Simulation summary

According to DFT (PBEsol), copper(II) sulfide in #131 (-0.8% strain applied along the [100] axis) (remark: doubtful) has an applied uniaxial stress (σ > 0 for tension) of -0.865 GPa.

At the SevenNet-0 (machine-learned potential) level, Ba2 O1 Te1 in #166 shows a lowest ω_opt(Γ) (< 0 if imaginary) of -73.83 cm⁻¹.

According to DFT (PBEsol), diniobium nitride in #164 has a volume per atom of 13.4 Å³/atom.

According to RPBE, Ge2 Si2 Ti1 V1 in #5 (strained +3.6% in shear between [010] and [100]) has a density of states N(E) averaged over approximately EF ± 0.2 eV of 0.361 states/eV per atom.

At the DFT (PBEsol) level, a freestanding sheet of tin selenide shows a computed electronic band gap of 0.72 eV.

At the TPSS level, Ca2 Hf1 O6 Ru1 in #12 (fixed Sr2HfRuO6 cell) shows a magnetic moment per atom of 0.20 μ_B/atom.

At the revTPSS level, Sb4 Sr1 Zn4 Zr1 in #10 shows a density of states N(E) averaged over approximately EF ± 0.2 eV of 0.444 states/eV per atom.

According to DFT-LDA, Al2 In2 N5 Sc1 in #160 has a ΔHf of -1.08 eV/atom.

At the r2SCAN meta-GGA level, Cd1 In2 O6 Sn1 in #187 shows a density of states N(E) averaged over approximately EF ± 0.2 eV of 0.097 states/eV per atom.

According to DFT (PBE), spinel CuCr2Se4 has a volume per atom of 20.1 Å³/atom. In experiments on it, the volume is 19.72 Å³/atom (293 K, diffraction).

At the DFT-LDA level, Fe3 Mn3 Si2 in #187 shows a density of states N(E) averaged over approximately EF ± 0.2 eV of 1.526 states/eV per atom, a spin polarization near the Fermi level of 9.68 % and a largest local magnetic moment (spin contribution) of 0.941 μ_B.

At the PET-OMat-S (machine-learned potential) level, Hg1 S1 Te2 Zn2 in #156 shows an elastic constant C44 of 15.75 GPa, a Poisson's ratio νH in the Hill approximation of 0.326, a polycrystalline longitudinal sound velocity of 3.291 km s⁻¹, a transverse elastic wave velocity in the polycrystal of 1.671 km s⁻¹ and a Debye characteristic temperature from elastic data of 182.2 K.

According to r2SCAN meta-GGA, Co6 Li1 P4 in #187 has a density of states N(E) averaged over approximately EF ± 0.4 eV of 0.523 states/eV per atom.

At the DFT (PBE) level, La1 Na1 O6 Zr2 in #8 shows a directional harmonic mean hole mass ⟨1/mh*⟩⁻¹ of 1.512 m_e.

At the DFT (PBEsol) level, Ca3 O9 Sn1 Ti2 in #123 shows an average electron effective mass of 0.59 m_e.

At the MEAM (force field) level, Al2 Mg1 in #227 ((001) biaxial strain, ε = -0.75%) shows a lowest ω_opt(Γ) (< 0 if imaginary) of 125.8 cm⁻¹.

At the optB88-vdW level, WMo2ReS8 in Pmm2 (-1.5% uniaxial strain along [001]) shows a volume per atom of 18.3 Å³/atom.

According to DFT (PBE), hafnium silicate in #69 has a density ρ of 3.138 g/cc, an average nearest-neighbour interatomic distance of 1.729 Å, a lattice parameter a of 5.595 Å, a unit cell dimension b of 13.58 Å, a unit-cell parameter c of 15.07 Å and a ⟨dNN⟩ (Hf site, 4-fold coordination) of 1.934 Å. Experimentally, HfSiO4 (tetragonal, I41/amd) has a density of 7 g/cm³ (298 K).

At the DFT (PBEsol) level, Pb4 Sn1 Te5 in #139 shows a volume per atom of 33.0 Å³/atom.

According to HSE06@PBE, CdPbSSe in R3m (-2% biaxial strain in the (10-10) plane) has a computed smallest direct gap of 1.361 eV.

At the DFT-LDA level, Mo2 Se7 Te1 W2 in #6 ((001) biaxial strain, ε = +1%) shows a computed electronic band gap of 0.68 eV.

At the GW (G₀W₀@PBE) level, zinc-blende CdTe in F-43m shows a computed electronic band gap of 1.52 eV. Experimentally, CdTe (F-43m) has a band gap of 1.45 eV (cubic).

At the revPBE level, fcc Fe in Fm-3m (remark: not the ground state) shows a volume per atom of 10.9 Å³/atom. Measurements on it find a volume of 11.58 Å³/atom (diffraction).

At the DFT (PBEsol) level, Al1 Ga1 In1 Sb3 in #156 ((0001) biaxial strain, ε = -3.6%) shows an E_strained − E_unstrained of 29.11 meV per atom and a ⟨σ∥⟩ (tension positive) of -4.262 GPa.

At the DFT (PBE) level, hcp Re in P63/mmc (+2% biaxial strain in the (11-20) plane) shows a volume per atom of 15.3 Å³/atom. Experiment gives unstrained Re (P63/mmc) a volume of 14.71 Å³/atom (diffraction).

At the PET-OMat-S+D3(BJ) (machine-learned potential) level, wurtzite gallium phosphide in #186 shows a lowest ω_opt(Γ) (< 0 if imaginary) of 67.06 cm⁻¹.

According to DFT (PBEsol), N2 Sc1 Y1 in #123 (+2% strain along the [110] axis, no transverse cell relaxation) (remark: without LO-TO splitting) has an ω_max(Γ) of 521 cm⁻¹.

According to DFT (PBE), Co2 Fe3 Pt1 in #10 ((001)-plane biaxial strain: +1.5%, cell clamped out of plane) has a density of states N(E) averaged over approximately EF ± 0.2 eV of 0.753 states/eV per atom, a spin polarization near the Fermi level of -56.12 %, a largest local magnetic moment (spin contribution) of 2.793 μ_B, an E_strained − E_unstrained of 7.093 meV per atom and a ⟨σ∥⟩ (tension positive) of 6.239 GPa.

At the DFT (PBE) level, Y2OTe2 in P-6m2 (remark: without LO-TO splitting) shows an ω_max(Γ) of 291 cm⁻¹.

At the DFT (PBE) level, Bi1 Fe1 in #63 (remark: not the ground state; doubtful: the average over energy may be far from the value at the Fermi level itself, and can even change the other way) shows a density of states N(E) averaged over approximately EF ± 0.4 eV of 1.232 states/eV per atom.

At the HSE06 hybrid DFT level, CuCl in Fm-3m shows a computed electronic band gap of 2.19 eV. As measured, CuCl (zincblende, F-43m) has a band gap of 3.43 eV (4.2 K, direct).

At the PET-OMat-S (machine-learned potential) level, Hg2 S1 Te1 in #156 (fixed Cd2STe cell) (remark: without LO-TO splitting) shows an ω_max(Γ) of 227 cm⁻¹.